DFT results

HSE06 hybrid DFT gives ZrSn3O8 (space group I-42m) a ρ_calc of 7.003 g/cm³, a mean NN distance of 2.003 Å, a unit-cell edge length a of 5.031 Å, a c-axis lattice parameter of 10.78 Å, an average distance from Zr to its 4 nearest neighbors of 2.083 Å and an average distance from Sn to its 4 nearest neighbors of 2.003 Å. r2SCAN meta-GGA predicts that the point defect Cu_Fe in full-Heusler Co2FeAl (1 in 8) has a unit-cell edge length a of 5.666 Å, an average distance from the impurity site to the 8 nearest atoms of 2.446 Å and a volume change per atom of 0.383 %. rev-vdW-DF2 predicts that the point defect Ge_Al (site 2 of 5) in Ti2NbAl9 (space group C2/m) (1 in 27) has a density of states within about 0.4 eV of the Fermi energy of 0.337 states/eV per atom. optPBE-vdW gives NiO2 (nickel dioxide) (space group P6_3mc) a directionally averaged hole effective mass (harmonic mean) of 3.892 m₀. r²SCAN+SOC gives Li substituting for Mg in MgYAu2 (space group P63/mmc) (1 in 8) a substitutional energy of 0.24 eV. PET-MAD-S 1.6 (machine-learned potential) gives KScSe2 (space group R-3m) a cell volume per atom of 26.1 Å³/atom. rev-vdW-DF2 gives the (100) surface of SrAg2GaSi (space group I4mm) (6.7 Å film) (remark: doubtful: it includes the strain energy of another functional's geometry) a γ_surf of 1.05 J/m². r2SCAN meta-GGA predicts that the point defect Al_Ni (site 3 of 5) in Ni7Cu5 (space group Pmm2) (1 in 21) (remark: doubtful: two programs disagree under PBEsol) has a total magnetization of the cell of 10.31 μB. rVV10 predicts that Br substituting for S (site 2 of 2) in TaS2 (space group R-3m) (1 in 16) has a density of states within about 0.4 eV of the Fermi energy of 0.498 states/eV per atom. r2SCAN meta-GGA gives the point defect Pt_i^0 in La2Pt4Al3Si (space group P-4m2) (30-atom cell) a greatest distance moved by any host atom of 0.454 Å. HSE06 hybrid DFT gives a (11-20)-oriented film of BaRhCu2 (about 8 Å thick (on the ordered crystal's own axes), with Pd for the outermost Cu) a density of states within about 0.2 eV of the Fermi energy of 0.406 states/eV per atom. r2SCAN meta-GGA gives a (001)-oriented film of WPd4 (about 8 Å thick) a density of states within about 0.2 eV of the Fermi energy of 0.796 states/eV per atom. DFT (PBEsol) gives the point defect Pb_Au in Cs5AuO2Se (space group P4/mmm) (1 in 4) a total magnetization of the cell of 1 μB and a largest local magnetic moment (spin contribution) of 0.052 μB. vdW-DF predicts that a nanosheet of ZrSSe (space group P2/m) (4 layers) has an average electron effective mass of 0.42 m₀. DFT (PBEsol) predicts that zircon-type lutetium orthovanadate has a calculated bandgap energy of 2.88 eV. Experimentally, it has a band gap of 3.76 eV (optical absorption). HSE06 hybrid DFT predicts that the point defect S_O (next to 3 Ca and 3 Mg) in Ca2MgO3 (space group P-3m1) (1 in 12) has a unit-cell edge length a of 3.336 Å, a c-axis lattice parameter of 8.122 Å, an average distance from the impurity site to the 6 nearest atoms of 2.488 Å and a volume change per atom of 6.465 %. r2SCAN meta-GGA gives Ca2AlF8 (space group C2/m) a shortest nearest-neighbor distance of 1.779 Å. HISS predicts that the (110) surface of Nb5Ru (space group P4/mmm) (9.1 Å film) has a calculated bandgap energy of 0.00 eV. PET-OMat-S (machine-learned potential) gives the point defect Sb_Os in Cs2K2OsO4 (space group C2/m) (1 in 4) a substitutional energy of 0.10 eV. PBEsol+DMFT predicts that the (11-20) surface of MnHgTe2 (space group R-3m) (7.6 Å film) has a largest lasting magnetic moment of any d shell in the paramagnetic regime of 3.683 μB and a largest instantaneous d-shell magnetic moment of 3.816 μB. TM predicts that a (001)-oriented film of Co2Ag2Cu (about 11 Å thick (on the ordered crystal's own axes)) has a work function of 4.41 eV. HSE06 hybrid DFT predicts that the (100) surface of AuAg2In (space group I4/mmm) (4.1 Å film) (remark: doubtful) has a density of states within about 0.2 eV of the Fermi energy of 0.201 states/eV per atom. HSE06 hybrid DFT gives the (11-20) surface of Ti2AlC (space group R3m) (6.1 Å film) a calculated bandgap energy of 0.00 eV. Measurements on bulk Ti2AlC (MAX phase, P63/mmc) find a band gap of 0 eV (a metal, no gap). r2SCAN meta-GGA gives a neutral Os vacancy in Sr2OsH6 (space group Fm-3m) (72-atom cell) a total magnetization of the cell of 2 μB and a largest local magnetic moment (spin contribution) of 0.154 μB.